Computed values

Compound; Symmetry; Case; measured; Functional; Remark; Result
CaCdF4; Pmmn; 2 + 2 superlattice; -; AK13; -; "direction-averaged optical dielectric constant 2.223; direction-averaged n(0) 1.491"
ordered ZnGe0.5Si0.5P2; I-4, #82; -; -; PBEsol; doubtful; "direction-averaged optical dielectric constant 11.54; direction-averaged n(0) 3.398"
NaHg2GaS4; I-42m; -; -; PBEsol; doubtful; "direction-averaged optical dielectric constant 7.282; direction-averaged n(0) 2.699"
CsF4K2Tl; Cm, #8; -; -; r²SCAN+D3(BJ)-ATM; -; "direction-averaged optical dielectric constant 2.493; direction-averaged n(0) 1.579"
Mg2CdHgSe4; Pm; +1.5% biaxial strain in the (100) plane, other dimensions held; -; r2SCAN; doubtful; "direction-averaged optical dielectric constant 5.550; direction-averaged n(0) 2.356"
As2AuCs4Cu; C2/m, #12; uniaxial strain ε = +1.5% along [100]; -; PBEsol; doubtful; "direction-averaged optical dielectric constant 7.571; direction-averaged n(0) 2.752"
Sc2AsPSe8; C2; -; -; r²SCAN+D3(BJ); doubtful; "direction-averaged optical dielectric constant 10.25; direction-averaged n(0) 3.202"
Lu2MgO6Si; R-3, #148; -; -; AM05; -; "direction-averaged optical dielectric constant 4.163; direction-averaged n(0) 2.040; Δn (ne − no) -0.034"
AgC2KN2; C2/m, #12; -; AgC2KN2 (P-31c): refractive index = 1.492 (powder, at 589 nm, in the basal plane, grain immersion in index oils); GAM; -; "direction-averaged optical dielectric constant 2.304; direction-averaged n(0) 1.518"
ordered Mg2Si0.5Ge0.5O4; P3m1, #156; -; -; LDA; -; "direction-averaged optical dielectric constant 2.973; direction-averaged n(0) 1.724; Δn (ne − no) 0.043"
ZnAu2GeS2Se2; C2; -; -; r2SCAN; doubtful; "direction-averaged optical dielectric constant 6.974; direction-averaged n(0) 2.641"
AlO6Sr2V; Fm-3m, #225; -; -; HLE16; doubtful; "direction-averaged optical dielectric constant 5.876; direction-averaged n(0) 2.424"
Na3O8P2Y; C2/m, #12; -; -; r²SCAN+D3(BJ)-ATM; -; "direction-averaged optical dielectric constant 2.592; direction-averaged n(0) 1.610"
MgCdHgS3; Cm; -; -; PBEsol; doubtful; "direction-averaged optical dielectric constant 6.342; κl,avg (300 K) 2.597 W/(m·K); lattice thermal conductivity (κxx + κyy + κzz)/3 at room temperature with one isotope per element 2.626 W/(m·K); direction-averaged n(0) 2.518"
LuN4Sc3; P-6m2, #187; -; -; PBEsol; doubtful; "direction-averaged optical dielectric constant 8.614; κl,avg (300 K) 29.60 W/(m·K); κph(300 K) perpendicular to the c axis 27.64 W/(m·K); phonon thermal conductivity along the c-axis at room temperature 33.52 W/(m·K); lattice thermal conductivity (κxx + κyy + κzz)/3 at room temperature with one isotope per element 29.61 W/(m·K); direction-averaged n(0) 2.935"
KO2PdRb; C2/m, #12; -; -; PBEsol; -; "direction-averaged optical dielectric constant 4.485; direction-averaged n(0) 2.118"
Ag2Al2OS3; Pc, #7; -; -; PBEsol; -; "direction-averaged optical dielectric constant 5.841; direction-averaged n(0) 2.417"
Al3As2Sb; I-4m2, #119; -; -; PBEsol; doubtful; "direction-averaged optical dielectric constant 10.64; κl,avg (300 K) 32.62 W/(m·K); κph(300 K) perpendicular to the c axis 36.92 W/(m·K); lattice thermal conductivity (κxx + κyy + κzz)/3 at room temperature with one isotope per element 33.01 W/(m·K); direction-averaged n(0) 3.262"
CsMgSb; P4/nmm; -; -; PBEsol; doubtful; "direction-averaged optical dielectric constant 8.063; κl,avg (300 K) 2.040 W/(m·K); κph(300 K) perpendicular to the c axis 2.660 W/(m·K); phonon thermal conductivity along the c-axis at room temperature 0.801 W/(m·K); lattice thermal conductivity (κxx + κyy + κzz)/3 at room temperature with one isotope per element 2.071 W/(m·K); direction-averaged n(0) 2.840"
half-Heusler GeIrTa; -; -; -; AK13; -; "direction-averaged optical dielectric constant 17.30; direction-averaged n(0) 4.160; Δn (ne − no) 0.000"
LaMo2N6Y; Pm, #6; uniaxial strain ε = +2.4% along [001]; -; PBEsol; doubtful; "direction-averaged optical dielectric constant 8.168; direction-averaged n(0) 2.858"
trirutile O6Ta2Zn; -; uniaxial strain ε = +1.5% along [001]; -; r²SCAN+D3(BJ); -; "direction-averaged optical dielectric constant 5.132; direction-averaged n(0) 2.265; Δn (ne − no) 0.087"
high-temperature tetragonal NbO5P; -; -; -; r2SCAN; -; "direction-averaged optical dielectric constant 3.805; direction-averaged n(0) 1.951; Δn (ne − no) -0.032"
AgAlOS3Zn2; Cm, #8; -; -; PBEsol; doubtful; "direction-averaged optical dielectric constant 6.155; direction-averaged n(0) 2.481"
AsBrCdS2; C2/m, #12; -; -; r²SCAN+D4; doubtful; "direction-averaged optical dielectric constant 7.630; direction-averaged n(0) 2.762"
BeMg4S3Te2; R3m; -; -; PBEsol; doubtful; "direction-averaged optical dielectric constant 5.282; direction-averaged n(0) 2.298"
ordered ZnSe0.25Te0.75; Pmm2, #25; -; -; PBEsol; doubtful; "direction-averaged optical dielectric constant 8.802; κl,avg (300 K) 11.29 W/(m·K); lattice thermal conductivity (κxx + κyy + κzz)/3 at room temperature with one isotope per element 11.65 W/(m·K); direction-averaged n(0) 2.967"
AgGaO8Se2; C2/m, #12; -2% equibiaxial strain in (001); -; PBEsol; doubtful; "direction-averaged optical dielectric constant 3.766; direction-averaged n(0) 1.941"
S2Sn; Fd-3m, #227; [001]–[110] shear strain: +1.8%; unstrained S2Sn (P-3m1): electronic permittivity = 5.7 (along c), refractive index = 2.16 (along c); PBEsol; doubtful; "direction-averaged optical dielectric constant 7.322; direction-averaged n(0) 2.706"
CaRb2Se4Th; P2/m, #10; -; -; PBEsol; -; "direction-averaged optical dielectric constant 5.122; direction-averaged n(0) 2.263"
Al2BaSe4; Cccm, #66; -; -; r2SCAN; -; "direction-averaged optical dielectric constant 4.680; direction-averaged n(0) 2.163"
KRb2Ag3Sb2; R-3m; -; -; HLE16; -; "direction-averaged optical dielectric constant 5.511; direction-averaged n(0) 2.348"